First-principles data

With PBE, we obtain for Zr2Hf2Ba4S11O (No. 139) (remark: doubtful: the cell and its end members may not have kept one structure) an enthalpy of mixing ΔH_mix from the P4/mmm end members Ba2HfZrO6 and Ba2HfZrS6 of 9.237 meV atom⁻¹.

Calculations on ordered Ga0.5Al0.5Sb0.5As0.5 (No. 6) with PBE+D3(BJ) (remark: doubtful: the gap is so narrow that the bands may be inverted) yield a CBM effective mass of 0.03 m_0.

With PBEsol, we obtain for InScO3 (R3c) an elastic constant C13 of 118.7 GPa, an elastic constant C33 of 230.0 GPa and an elastic constant C44 of 71.23 GPa.

With PBE, we obtain for Fe2MoB4 (001) (No. 71) (18.9 Å thick) a surface energy per unit area of 2.34 J/m².

Calculations on the (11-20) surface of HfZr (P-6m2) (6.4 Å film) with PET-OMat-S (machine-learned potential) yield a surface energy per unit area of 1.76 J/m².

Calculations on the neutral point defect Cd_Zn in ZnCdAsCl (No. 160) (28-atom supercell, referenced to the pure elements) with PBEsol yield an E_form of 0.35 eV.

With r²SCAN, we obtain for Fe3Re (No. 194) an average DOS within approximately ±0.4 eV of the Fermi level of 0.869 states/eV per atom.

Calculations on the point defect Bi_Ti (site 1 of 3) in ordered Hf0.25Ti0.75O2 (No. 8) (substituted fraction x = 1/9) with PBEsol yield a total spin moment per cell of 1 μ_B and a max. atomic spin moment ms of 0.103 μ_B.

Calculations on In4Ga19GeAs24 (P3m1) with r²SCAN (remark: doubtful) yield a max. atomic spin moment ms of 0.046 μ_B.

Calculations on ε-SnCu3 (No. 59) with PET-OMAD-S (machine-learned potential) yield a mean atomic volume of 13.8 Å^3/atom. Experiment gives it a volume of 14.05 Å³/atom (diffraction).

With PBEsol, we obtain for HfN (No. 194) an average DOS within approximately ±0.4 eV of the Fermi level of 0.232 states/eV per atom.

With HSE06@PBE, we obtain for CuPt-ordered Ga0.5Al0.5As (11-20) (4.1 Å thick) an IP of 5.84 eV.